DFT results

Fe2O3 (space group R-3c), -3% biaxial strain in the (0001) plane, other dimensions held / r2SCAN / density of states within about 0.2 eV of the Fermi level 0.319 states/eV per atom / spin polarisation near the Fermi level -100 % / largest spin moment on one atom 0.943 μB [expt.: unstrained Fe2O3 (α, R-3c): ordered moment 4.9 μB (for Fe)]
PtPdGe2 (space group Pmc21), +3% uniaxial strain along [001], other dimensions held / PBE / density of states within about 0.2 eV of the Fermi level 0.274 states/eV per atom
MnCu5 (space group P2/m), +0.75% uniaxial strain along [001] / PBE / density of states within about 0.2 eV of the Fermi level 0.460 states/eV per atom / spin polarisation near the Fermi level -33.62 % / largest spin moment on one atom 3.376 μB / energy relative to the unstrained cell 0.306 meV/atom / uniaxial stress, positive in tension 1.420 GPa
ZrTiNbN3 (space group P3m1) / PBE / density of states within about 0.2 eV of the Fermi level 0.394 states/eV per atom
CoNiSnS4 (space group Cm) / PBEsol / density of states within about 0.2 eV of the Fermi level 0.400 states/eV per atom
Ba2RuNbO6 (space group Fm-3m) / PBEsol / density of states within about 0.2 eV of the Fermi level 0.369 states/eV per atom / spin polarisation near the Fermi level -68.12 % / largest spin moment on one atom 0.683 μB
AgCu2In (space group F-43m) / r2SCAN+SOC / density of states within about 0.2 eV of the Fermi level 0.256 states/eV per atom / mean Fermi velocity 13.34 10⁵ m/s
HfZrN2 (space group P4/mmm), on the lattice of HfZrC2 / LAK / density of states within about 0.2 eV of the Fermi level 0.344 states/eV per atom / mean Fermi velocity 9.221 10⁵ m/s
RhTe2 (space group Pnnm), +1% uniaxial strain along [010] / r2SCAN (remark: doubtful: the average over energy may be far from the value at the Fermi level itself, and can even change the other way) / density of states within about 0.2 eV of the Fermi level 0.746 states/eV per atom
Hf2TiNbN4 (space group R3m), +2% biaxial strain in the (0001) plane / r2SCAN / density of states within about 0.2 eV of the Fermi level 0.392 states/eV per atom / mean in-plane stress, positive in tension 8.072 GPa
In3N2As (space group Imm2), +2% biaxial strain in the (001) plane / PBEsol / density of states within about 0.2 eV of the Fermi level 0.078 states/eV per atom / energy relative to the unstrained cell 4.448 meV/atom / mean in-plane stress, positive in tension 1.938 GPa
B2 CoFe / r2SCAN+rVV10 / density of states within about 0.2 eV of the Fermi level 0.373 states/eV per atom / mean Fermi velocity 6.277 10⁵ m/s / spin polarisation near the Fermi level -31.36 % / shear modulus (Hill average) 116.0 GPa / Young's modulus (Hill average) 292.3 GPa / elastic constant C11 309.2 GPa
AlCu (space group P-6m2), on the lattice of TiCu / LDA (VWN) / density of states within about 0.2 eV of the Fermi level 0.291 states/eV per atom / mean Fermi velocity 9.423 10⁵ m/s
ordered Zr0.5Ti0.5Si (space group Pmc21), +1% uniaxial strain along [001] / PBE / density of states within about 0.2 eV of the Fermi level 0.313 states/eV per atom
SnSi2Ge3 (space group P3m1) / PBEsol / density of states within about 0.2 eV of the Fermi level 0.023 states/eV per atom
TbAs (space group Fm-3m) / PBEsol / density of states within about 0.2 eV of the Fermi level 3.026 states/eV per atom / mean Fermi velocity 0.484 10⁵ m/s / spin polarisation near the Fermi level -95.66 % / largest spin moment on one atom 5.801 μB [expt.: ordered moment 7.7 μB (for Tb, at a low temperature, by neutron diffraction)]